GGA-PBE gives TaMoC₂ (space group P-3m1) a D_calc of 11.22 g/cm³, an average nearest-neighbour interatomic distance of 2.233 Å, a lattice parameter along the a axis of 3.006 Å, a c of 5.691 Å and a ⟨d⟩ from the Mo site to its 6 NNs of 2.221 Å.
PBE+D3(BJ) gives trigonal Se (space group P3221) (+1.6% biaxial strain in the (10-10) plane) (remark: doubtful: the result may have an error that comes from the set-up or the analysis) an average nearest-neighbour interatomic distance of 2.447 Å.
GGA-PBE predicts that AlBi₂FeO₆ (space group R3) (remark: doubtful) has an average electron effective mass of 8.00 m₀.
PET-OMat-S+D3(BJ) (machine-learned potential) gives SnSSe (space group C2/m) (uniaxially strained by -1% along [010]) a mean atomic volume of 24.2 Å3/atom.
GGA-PBE gives Sc3Al2N5 (space group R-3m) a lattice parameter along the a axis of 3.086 Å, a c of 37.49 Å, a D_calc of 4.170 g/cm³, an average nearest-neighbour interatomic distance of 2.156 Å, a shortest N–X distance (X in the first shell) of 2.112 Å and a first-shell N bond distance (max.) of 2.222 Å.
GGA-PBEsol predicts that wurtzite magnesium selenide (remark: without LO-TO splitting) has a top zone-centre optical mode of 289 cm^-1.
r²SCAN gives beta-cesium tin triiodide a mean atomic volume of 47.6 Å3/atom. Experimentally, CsSnI3 (Pnma) has a volume of 43.59 Å³/atom (300 K, diffraction).
GGA-PBEsol predicts that Pd₂Ge (space group P6₃/mmc) (at p = 7.5 GPa) has a density of states N(E) averaged over approximately E_F ± 0.2 eV of 0.473 states/eV per atom.
LDA predicts that SnZnO₂ (space group P-4m2) has an enthalpy of formation of -1.34 eV atom⁻¹.
PET-OMat-S (machine-learned potential) predicts that ZrNiSi₂ (space group Pmm2) has a mean atomic volume of 15.2 Å3/atom.
GGA-PBEsol predicts that TaNb₃N₄ (space group C2) has a D_calc of 10.04 g/cm³, an average nearest-neighbour interatomic distance of 2.203 Å, a lattice parameter along the a axis of 4.082 Å, a cell length b of 10.23 Å, a c of 4.082 Å and a lattice parameter β (conventional cell) of 90.03 deg.
GGA-PBE predicts that TaVSe₅ (space group I4mm) has a density of states N(E) averaged over approximately E_F ± 0.2 eV of 0.629 states/eV per atom and a spin polarisation in the vicinity of the Fermi level of 13.16 %.
GGA-PBEsol gives MgZnO2 (space group R-3m) an ε_s of 16.2.
WC predicts that cubic SrNbO₃ (-2.4% equibiaxial strain in (001)) (remark: doubtful: the k-mesh, or the interpolation on it, may be too coarse) has a density of states at the Fermi level of 0.237 states/eV per atom.
HSE06 gives Hg₃S₂Se (space group Cm) a calculated E_g of 0.16 eV.
Stillinger-Weber (force field) predicts that Zn₆STe₅ (space group P-4m2) has a polycrystalline shear modulus in the Voigt-Reuss-Hill approximation of 23.75 GPa, a Young's modulus (Voigt–Reuss–Hill average) of 63.17 GPa, an elastic stiffness constant C11 of 98.93 GPa, an elastic stiffness constant C12 of 41.82 GPa, an elastic stiffness constant C13 of 48.53 GPa and an elastic stiffness constant C33 of 82.39 GPa.